Calculated properties

B2 AgSc [Pm3̄m] by DFT (r2SCAN) => volume 20.0 Å³ per atom [expt.: volume = 19.86 Å³/atom (diffraction)]
rhombohedral IGZO [R3m], -2% biaxial strain in the (0001) plane by DFT-PBE => energy relative to the unstrained cell 8.349 meV/atom, mean in-plane stress, positive in tension -5.567 GPa
rock-salt LaS [Fm-3m] by DFT-PBE => density of states within about 0.2 eV of the Fermi level 0.555 states/eV per atom, mean Fermi velocity 7.118 10⁵ m/s
ReO3-type iron(III) fluoride [Pm3̄m], +0.8% biaxial strain in the (001) plane by DFT-PBEsol => density 3.210 g/cm³, mean distance to the nearest neighbour 1.936 Å, shortest distance from Fe to its first shell of neighbours 1.927 Å, longest distance from Fe to its first shell of neighbours 1.946 Å, strain normal to the (001) plane -0.182 % [expt.: unstrained FeF3 (hexagonal): density = 3.52 g/cm³]
orthorhombic Mn₂W₂CS [Pmn2₁] by DFT-PBE (remark: doubtful) => volume 11.6 Å³ per atom
monoclinic Bi₂Sn₆AuPd [P2], -1.2% biaxial strain in the (100) plane by DFT-PBEsol => volume 25.0 Å³ per atom
SnSiNSb [P3m1] by DFT (LDA) => density of states within about 0.2 eV of the Fermi level 0.131 states/eV per atom
SnBi [Pm-3m] by DFT-PBE => density 9.142 g/cm³, mean distance to the nearest neighbour 3.381 Å, lattice constant a 3.904 Å, shortest distance from Bi to another atom 3.381 Å
HfOS [P213] by DFT (LDA) => calculated band gap 2.75 eV
orthorhombic Nb₂ZrN₃ [Immm], +1% biaxial strain in the (001) plane by DFT (r2SCAN) => density of states within about 0.2 eV of the Fermi level 0.344 states/eV per atom, energy relative to the unstrained cell 3.449 meV/atom, mean in-plane stress, positive in tension 4.976 GPa
hexagonal NbScAs₂Cl₂ [P6̄m2] by optB88-vdW => energy of formation -0.75 eV per atom
orthorhombic InScYN₃ [Imm2] by DFT-PBE => mean electron mass 0.39 electron masses
trigonal Zn₂Cd₄SSe₅ [P3m1] by MACE-MPA-0 (machine-learned potential) => volume 27.3 Å³ per atom
ordered W₀.₅Mo₀.₅O₃, freestanding sheet, +1.5% uniaxial strain along a shortest lattice vector, other dimensions held by revTPSS (remark: doubtful) => ionization potential 8.11 eV
NbTaCo2 [P4/mmm] by SevenNet-0 (machine-learned potential) (remark: without LO-TO splitting) => top optical phonon 175 cm⁻¹
TiAl3O6 [R3], +0.75% biaxial strain in the (0001) plane by DFT-PBEsol => strain normal to the (0001) plane -0.524 %
In4Te2SeS [P3m1], -0.75% biaxial strain in the (0001) plane by vdW-DF-C09 (remark: doubtful: the gap is so narrow that the bands may be inverted) => mean electron mass 0.05 electron masses
tetragonal Ni₂V [I4/mmm] by PET-OMat-S (machine-learned potential) => energy of formation -0.21 eV per atom
tetragonal ordered PtIn₁.₅Ga₀.₅ [P4̄m2] by r2SCAN+rVV10 => density of states within about 0.2 eV of the Fermi level 0.384 states/eV per atom
Cs2LiFe3F12 [C2/m] by PBE+U => net moment 0.28 μB per atom
indium antimonide, +3% biaxial strain in the (001) plane by PET-OMat-S (machine-learned potential) => volume 37.4 Å³ per atom [expt.: unstrained InSb (F-43m): volume = 34.12 Å³/atom (diffraction)]
tetragonal WHf₂SiO₈ [I4̄m2] by RPBE (remark: doubtful: it includes the strain energy of another functional's geometry) => energy of formation -2.41 eV per atom
AgAlSn [I4mm] by MACE-MPA-0 (machine-learned potential) => lowest optical phonon at the zone centre (negative if imaginary) -33.17 cm⁻¹
Cu3Au-type Zn₃Ti by WC => bulk modulus 122 GPa